Simulation summary

HSE06, with the vacuum from r²SCAN+rVV10 gives the (110) surface of chalcopyrite CuGaS2 in I-42d an ionization energy I from DFT-HSE06 of 6.02 eV and a HSE06 electron affinity of the most stable surface of 3.68 eV. DFT-r2SCAN predicts that TiGeAs(110) surface in P4/nmm, tetragonal has a γ_surf of 1.1 J/m2. DFT-PBEsol gives Y2Ru2SnC in Immm, orthorhombic a mean atomic volume of 20 Å³/atom. r²SCAN+rVV10 gives ThSiTe in P-3m1 a crystal density of 7.47 g/cc, a decomposition energy (negative if stable) of 69 meV atom⁻¹, an E_coh of 5.57 eV atom⁻¹ and a density of states at the Fermi level of 0.30 per eV per atom. In experiments on ThSiTe (tetragonal, P4/nmm), the density is 7.97 g/cm³ (powder, directly measured). r²SCAN+rVV10 predicts that KCuO in I4/mmm, tetragonal has a mean atomic volume of 19 Å³/atom. When KCuO (I4/mmm) is measured, the volume is 19.82 Å³/atom (diffraction). Our DFT code (PBEsol) predicts that Si: silicon with 2 C and 1 Ni added, and 1 Si removed, structure 217e10 has an energy relative to the starting structure of -0.39 eV. DFT-PBE gives AcPt(111) surface in Cmcm, orthorhombic a γ_surf of 0.7 J/m2. DFT-r2SCAN predicts that LaAl11SiO17N2 in Cmc21 has a mean atomic volume of 9 Å³/atom. PET-MAD, by classical dynamics predicts that Ba2HfZrO6 in Fm-3m (element: O, temperature: 1200, vacancies: 2) (remark: an upper limit) has a log₁₀ of the oxygen self-diffusion coefficient (or its upper limit) from molecular dynamics with a universal machine-learning potential at 1200 K with 2% of O sites vacant of -7.61 cm²/s and a log10 partial ionic conductivity of oxygen at 1200 K with 2% of O sites unoccupied (MD with a universal ML force field, value or upper bound) of -2.09 S/cm. r²SCAN+rVV10 gives Li2SnPoO6 in R3 a mean atomic volume of 11 Å³/atom. r²SCAN+U, at the ground state's structure gives SrAlH4Cl in P3m1 an estimated E_CBM − E_5d for Eu²⁺ of 0.55 eV. r²SCAN+rVV10 predicts that Ge2TeSeS2 in C2, monoclinic has a mean atomic volume of 27 Å³/atom. r²SCAN ΔSCF with a full core hole gives H–Si–Si–Cl dimers at +1% strain a shift in 2p binding energy of the Si atom on the left of 0.16 eV. DFT-r2SCAN gives Mg2Cu2GaAl in Cmcm, orthorhombic a total magnetic moment per atom of 0.0 μB per atom. DFT-r2SCAN gives In3Zr4N3 in R-3m, rhombohedral (species: H2 O2) an energy released on H2 uptake of 0.56 eV per molecule, a H2 mass uptake (step 1) of 0.27 %, an energy released on O2 uptake of 9.89 eV per molecule and an O2 mass uptake (step 1) of 4.3 %. r²SCAN+rVV10 gives Na2Ti2As2H in I4/mmm, tetragonal a crystal density of 4.00 g/cc, a decomposition energy (negative if stable) of -4 meV atom⁻¹, an E_coh of 3.72 eV atom⁻¹ and a density of states at the Fermi level of 0.28 per eV per atom. DFT-r2SCAN gives LaFeH7 in R3m, rhombohedral a decomposition energy (negative if stable) of -2 meV atom⁻¹. DFT-HSE06 gives Th2ZnP2O2 in P-4m2, tetragonal a calculated smallest direct gap of 0.65 eV. VASP (PBEsol) gives antimony-doped MoTe2 with a dopant concentration of 10^19.3 cm⁻³, grown at 800 °C and anion share 1 a log10 of the p-type carrier density in 1/cm³ of 18.46, an acceptor level measured from the valence-band edge of 0.147 eV, a base-10 logarithm of the equilibrium solubility in cm⁻³ of 17.11 and a dopant chemical potential relative to saturation of 0.491 eV. DFT-r2SCAN gives cesium metatitanate in Cmcm, orthorhombic a crystal density of 4.28 g/cc, a decomposition energy (negative if stable) of 13 meV atom⁻¹ and an E_coh of 5.03 eV atom⁻¹. DFT-HSE06 predicts that Lu3O3SCl in R-3m has a calculated E_g of 4.3 eV. r²SCAN+rVV10 gives YInF6 in Pmn2_1, orthorhombic a crystal density of 5.71 g/cc, a decomposition energy (negative if stable) of 3 meV atom⁻¹ and an E_coh of 5.23 eV atom⁻¹. DFT-r2SCAN gives ReAl2 in I4/mmm, tetragonal a mean atomic volume of 14 Å³/atom. DFT-r2SCAN predicts that ErPt(001) surface in Pnma, orthorhombic has a γ_surf of 1.4 J/m2.